## Ba4 O12 Pb1 Sn1 Zr2 (space group I4/mmm)
DFT-PBE results
energy of mixing from Ba2ZrPbO6 and Ba2ZrSnO6 in the P4/mmm structure: -1.255 meV/atom
shear modulus (Hill average): 82.19 GPa
Young's modulus (Hill average): 204.8 GPa
highest zone-centre vibration of the computed cell: 741.6 cm⁻¹

## B2 La3 N3 Ni2 (space group I4/mmm)
DFT-PBEsol results
density of states within about 0.2 eV of the Fermi level: 0.379 states/eV per atom

## PbSnSSe (space group R3m), (11-20) surface, 6.4 Å film
DFT-PBE results
calculated band gap: 0.48 eV

## LiCl (space group Immm), neutral Cl vacancy, under +1.6% of biaxial strain in the (110) plane, 32-atom cell
TPSS results
net spin moment of the cell: 1 μB
largest spin moment on one atom: 0.010 μB

## Al1 O4 Sc1 Zn1 (space group R3m), (11-20) surface, 8.1 Å film
DFT-PBEsol results
mean distance to the nearest neighbour: 1.908 Å
distance between the film's outermost nuclei: 6.933 Å
shortest distance between two atoms: 1.816 Å

## zinc-blende InP, (110) surface, 16.8 Å film
optB86b-vdW results
electron affinity: 4.48 eV
expt.: electron affinity 4.4 eV ((110) face, derived from the photoelectric threshold)

## Mo1 S1 Te1 (space group Cm), atomically thin sheet, 2 layers
PBE+D3(BJ) results
remark: doubtful
ionization energy: 4.49 eV

## ordered In0.25Ga0.75N (space group Cm)
DFT-PBEsol results
calculated smallest direct gap: 0.988 eV
expt.: In0.25Ga0.75N (alloy, wurtzite, P63mc): band gap 2.71 eV (film, spectroscopic ellipsometry)

## ordered Cs0.5Na0.5Cl (space group R-3m), (11-20) surface, 4.4 Å film
HSE06@PBE results
calculated smallest direct gap: 5.748 eV

## Ir1 Ru1 (space group P-3m1), (0001) surface, 8.6 Å film
DFT-r2SCAN results
remark: doubtful: it includes the strain energy of another functional's geometry
surface energy: 2.12 J/m²

## Co1 Ga1 Hf1 (space group P-62m), (10-10) surface, 17.9 Å film
DFT (LDA) results
density of states within about 0.2 eV of the Fermi level: 0.744 states/eV per atom

## ordered SnS0.5Se0.5 (space group Pmc2_1), atomically thin sheet, 1 layer
HSE06@PBE results
calculated band gap: 1.65 eV

## orthorhombic tridymite (SiO2) (space group C2221)
DFT-PBE results
volume: 15.6 Å³ per atom
expt.: volume 15.08 Å³/atom (diffraction)

## Bi1 Li1 Mg1 (space group F-43m), (110) surface, 4.6 Å film
DFT-r2SCAN results
remark: doubtful: the cells may differ in a second way, such as a distortion that only some of them made, so their differences needn't come from the stated change
ionization energy: 4.42 eV

## Hf1 Se6 Zr2 (space group R-3), atomically thin sheet, 3 layers
PBE+D3(BJ) results
cleavage energy: 0.47 J/m²

## C8 Nb5 W3 (space group I4/mmm)
DFT-PBEsol results
density: 10.79 g/cm³
mean distance to the nearest neighbour: 2.195 Å
lattice constant a: 6.232 Å
lattice constant c: 8.813 Å
mean distance from Nb to its 6 nearest neighbours: 2.208 Å
mean distance from W to its 6 nearest neighbours: 2.196 Å